Simulation summary

Task: estimate the PBE result for tungsten aluminum carbide (W3AlC2) (space group No. 194).
Answer: average volume per atom 12.6 Å3/atom

Q: What does PBE+D4 give for InAlO3 (space group R32)?
A: The theoretical Eg^dir is 2.833 eV.

Task: estimate the PBE+D3(BJ) result for magnesium tin oxide (MgSn5O6) (space group No. 6) (pressure: 5 GPa).
Answer: reciprocal of the direction-averaged inverse hole effective mass 0.796 m0

Task: estimate the rigid-ion Morse (force field) result for MgCr2O4 (space group Cmc21) (-0.5% uniaxial strain along [001]).
Answer: strain energy Es 0.241 meV per atom and uniaxial stress σ (positive in tension) -1.630 GPa

Q: What does PBE+D3 give for gallium aluminum phosphide (Ga2AlP3) (space group No. 9) (remark: doubtful: it includes the strain energy of another functional's geometry)?
A: The relative energy vs. Imm2 ordering is 0.013 meV per atom.

Task: estimate the PBEsol result for NbTiSiGe (space group No. 47) (keeping the ZrTiSiGe lattice) (remark: doubtful).
Answer: average vF 4.211 10⁵ m/s

Task: estimate the BLYP result for NiCu intermetallic (space group No. 187).
Answer: average vF 3.487 10⁵ m/s

Experimentally, unstrained Ge (Fd-3m) has a volume of 22.63 Å³/atom (diffraction).
Task: estimate the PBE result for lonsdaleite germanium (-3% biaxial strain parallel to (0001)).
Answer: average volume per atom 22.8 Å3/atom

Task: estimate the SevenNet-l3i5 (machine-learned potential) result for cerium nickel silicide (CeNi4Si) (space group No. 65) (-1.5% biaxial strain parallel to (001)).
Answer: strain energy Es 4.688 meV per atom and average of the two in-plane principal stresses (tension taken as positive) -3.740 GPa

Q: What does rev-vdW-DF2 give for ordered Hf0.5Zr0.5S2 (space group No. 1) (remark: doubtful: it relaxed to a cell whose proportions differ from the given one's by over 8%)?
A: The relative energy vs. the C2/m ordering with 33% heteroatomic pairs is 0.199 meV per atom.

Task: estimate the PBEsol result for Fe2CoPdNi4 intermetallic (space group No. 47) (uniaxial [010] strain of -1.5%).
Answer: average volume per atom 11.2 Å3/atom

Task: estimate the PBEsol result for monoclinic ZrO2 (space group P21/c) (-1.5% biaxial strain in the (001) plane).
Answer: conduction-band effective mass 1.41 m0